Calculated properties

## zinc-blende InSb (F-43m)
PBEsol results
mean atomic volume: 34.3 A^3/atom
measured: volume 33.98 Å³/atom (diffraction)

## Ga₃AlNAs₃ (Pm)
SevenNet-0 (machine-learned potential) results
mean atomic volume: 20.2 A^3/atom

## ordered Ge₀.₂₅Si₀.₇₅ (C2/m), at 2 gigapascals
GFN1-xTB (tight binding) results
mean atomic volume: 22.0 A^3/atom

## InBPAs (R3m), at 5 GPa
PBE results
mean atomic volume: 17.1 A^3/atom

## Co-Ni-Cu compound CoNi₂Cu (C2/m)
EAM (force field) results
mean atomic volume: 11.2 A^3/atom

## Y2PN (P4/mmm)
PBE results
mean atomic volume: 19.0 A^3/atom

## A15 Cr₃Ge
PBE results
mean atomic volume: 12.0 A^3/atom

## Ca2BiNbO6 (I4/m)
r2SCAN results
mean atomic volume: 14.1 A^3/atom

## titanium mononitride
LDA results
mean atomic volume: 9.1 A^3/atom
measured: volume 9.51 Å³/atom (diffraction)

## ordered Sc₀.₆₂₅Al₀.₃₇₅N (R3̄m), at 8 gigapascals
PET-MAD-S 1.6 (machine-learned potential) results
mean atomic volume: 9.8 A^3/atom

## ordered InP₀.₆As₀.₄ (I4̄m2), uniaxial strain ε = -0.5% along [100]
MACE-MPA-0 (machine-learned potential) results
mean atomic volume: 27.7 A^3/atom

## Li2HfWS6 (R3)
PET-MAD-S 1.6 (machine-learned potential) results
mean atomic volume: 19.3 A^3/atom

## ordered HgSe₀.₅Te₀.₅ (R3m), uniaxial strain ε = -1% along [0001]
PET-OMat-S (machine-learned potential) results
mean atomic volume: 33.7 A^3/atom

## CsCl-type TlBr (Pm-3m)
PBE results
mean atomic volume: 33.3 A^3/atom
measured: volume 31.52 Å³/atom (diffraction)

## zinc(II) oxide
CHGNet 0.3.0 (machine-learned potential) results
mean atomic volume: 12.4 A^3/atom
measured: volume 11.80 Å³/atom (diffraction)

## gold, at 5 gigapascals
MACE-MPA-0 (machine-learned potential) results
mean atomic volume: 17.5 A^3/atom
measured: Au (Fm-3m) at ambient pressure: volume 16.96 Å³/atom (diffraction)